Calculated properties

Nb3VRu2 in Cmmm; r2SCAN; E_form -0.3 eV/atom
Ba2CuAuO4 in P4/mmm; r2SCAN; E_form -1.8 eV/atom
CaY4Sb5 in Immm; r2SCAN+rVV10; E_form -1.3 eV/atom
CmTa2O7 in C2/m; r2SCAN; E_form -3.1 eV/atom
NbCuGa2 in P4/mmm; r2SCAN; E_form -0.3 eV/atom
C8H4Cl12CuN6 in P-1; r2SCAN+rVV10; E_form -0.1 eV/atom
MoPt5Zn4 in P4/mmm; r2SCAN; E_form -0.6 eV/atom
Y4Ru2Pt in R-3m; r2SCAN; E_form -0.6 eV/atom
VMoP2 in Imm2; r2SCAN; E_form -0.8 eV/atom
La2Pt5Zn3 in Ibam; r2SCAN; E_form -0.9 eV/atom
KTlMnF6 in P-31c; r2SCAN+U; E_form -2.6 eV/atom
Ca2IrSb2 in C2/m; r2SCAN+rVV10; E_form -0.9 eV/atom
Ag7NbS6 in Pc; r2SCAN; E_form -0.3 eV/atom
Na2PtS3 in C2/m; r2SCAN; E_form -0.9 eV/atom
LiNb3Rh4Bi4 in I-42m; r2SCAN; E_form -0.4 eV/atom
Y3IrSe2 in Fddd; r2SCAN; E_form -1.7 eV/atom
La2Rh7 in R-3m; r2SCAN; E_form -0.5 eV/atom
Pd7GaAs2Te2 in I4/mmm; r2SCAN; E_form -0.4 eV/atom
KPb2LaSe4 in P2/m; r2SCAN+rVV10; E_form -1.3 eV/atom
TiCoNiRh in Pmmm; r2SCAN; E_form -0.5 eV/atom
La8Sb3PTe4 in R-3m; r2SCAN+rVV10; E_form -1.8 eV/atom
SrCaPtAg in F-43m; r2SCAN; E_form -0.6 eV/atom
Pa2O4F in R-3m; r2SCAN; E_form -3.9 eV/atom
Ti5PdPt4 in P4/mmm; r2SCAN; E_form -0.9 eV/atom
barium gallate in Cc; r2SCAN; E_form -2.4 eV/atom
hexagonal Bi2Ge2Te5 in P-3m1; r2SCAN+rVV10; E_form -0.1 eV/atom [observed: formation enthalpy = -210 kJ/mol (powder, 298 K, EMF of concentration cells)]
YInVCl6 in P-31c; r2SCAN+U+rVV10; E_form -1.9 eV/atom
zirconium monoboride in Pnma; r2SCAN; E_form -0.7 eV/atom
SmTbNBr3 in C2/m; r2SCAN+rVV10; E_form -2.1 eV/atom
ZrIrSb in F-43m; r2SCAN; E_form -1.1 eV/atom
MnCu4Sn in F-43m; r2SCAN; E_form 0.0 eV/atom
MnPa2S5 in Pbam; r2SCAN; E_form -1.7 eV/atom